r2SCAN gives Cu2 Ge3 Li4 Ni3 (P3m1, #156) a mean atomic volume of 11.8 Å^3/atom.

HSE06 predicts that Br1 Cs1 F4 (I4/mcm, #140) has a mean atomic volume of 23.3 Å^3/atom.

r²SCAN+rVV10 predicts that Bi3 I2 Li1 O4 (Amm2, #38) has a mean atomic volume of 20.6 Å^3/atom.

PBE gives B1 Ca2 N5 (R-3m, #166) a mean atomic volume of 15.8 Å^3/atom.

r2SCAN gives As2 Fe4 Nb1 (P4₂/mnm, #136) a mean atomic volume of 13.5 Å^3/atom.

r²SCAN+rVV10 gives Tl3BaBr5 (P212121) a mean atomic volume of 33.6 Å^3/atom.

r2SCAN gives MgAgP (F-43m) a mean atomic volume of 18.9 Å^3/atom.

PBE gives Cl6 Mn2 V1 (R-3, #148) a mean atomic volume of 26.0 Å^3/atom.

r2SCAN gives In1 Na1 Sn2 (P2₁2₁2₁, #19) a mean atomic volume of 30.0 Å^3/atom.

HSE06+D3 gives PtSBr (C2/m) a mean atomic volume of 22.3 Å^3/atom.

r2SCAN gives Zr3Ta5V16 (P-43m) a mean atomic volume of 15.5 Å^3/atom.

r²SCAN+rVV10 gives Cs2SnI2Br4 (I4/mmm) a mean atomic volume of 37.9 Å^3/atom.

PBE gives La3Cr4O12 (Pmmm) a mean atomic volume of 11.8 Å^3/atom.

PBE gives Li1 Mo1 O6 V1 (Cm, #8) a mean atomic volume of 12.3 Å^3/atom.

r2SCAN predicts that Hf1 O6 Sr2 Ti1 (P4cc, #103) has a mean atomic volume of 12.9 Å^3/atom.

r2SCAN gives H2 Mn1 Rh1 (P4/mmm, #123) a mean atomic volume of 8.8 Å^3/atom.

r²SCAN+U predicts that Ca4 O5 V1 (R-3m, #166) has a mean atomic volume of 12.9 Å^3/atom.

r²SCAN+U gives Cr1 Cu2 Ni1 O4 (P2/m, #10) a mean atomic volume of 10.8 Å^3/atom.

r2SCAN predicts that B6 Ca2 Rh9 (P6/mmm, #191) has a mean atomic volume of 13.5 Å^3/atom.

r²SCAN+U gives Co1 La2 O4 (I4/mmm, #139) a mean atomic volume of 14.6 Å^3/atom. In experiments on Co1 La2 O4 (Cmce), the volume is 13.50 Å³/atom (diffraction).

r2SCAN predicts that Ac1 Pt1 Si1 (I4₁md, #109) has a mean atomic volume of 23.8 Å^3/atom.

r2SCAN gives Co7 Fe9 (Pm-3m, #221) a mean atomic volume of 11.4 Å^3/atom.

PBE gives B5 Pt1 Re3 (P3m1, #156) a mean atomic volume of 10.3 Å^3/atom.

HSE06 gives Al11 Cs16 Lu5 O32 (P1, #1) a mean atomic volume of 20.7 Å^3/atom.

r2SCAN predicts that H3 Na1 Si1 (R3m, #160) has a mean atomic volume of 14.5 Å^3/atom.

PBEsol predicts that Ba2 Cu1 O3 (Immm, #71) has a mean atomic volume of 16.8 Å^3/atom.

r²SCAN+rVV10 predicts that Be3 K1 Li2 P3 (P6₃/mmc, #194) has a mean atomic volume of 16.0 Å^3/atom.

r2SCAN gives Fe1 H6 K2 Mg1 (Fm-3m, #225) a mean atomic volume of 10.8 Å^3/atom.

r²SCAN+rVV10 gives zinc-blende LiI a mean atomic volume of 32.1 Å^3/atom. Experimentally, LiI (Fm-3m) has a volume of 27.00 Å³/atom (diffraction).

PBE predicts that B6 Ce5 Fe2 (R-3m, #166) has a mean atomic volume of 13.6 Å^3/atom.

PBE gives Na3RuO4 (P2/c) a mean atomic volume of 12.1 Å^3/atom.

r2SCAN predicts that O4 Ru1 V1 (Cmmm, #65) has a mean atomic volume of 10.1 Å^3/atom.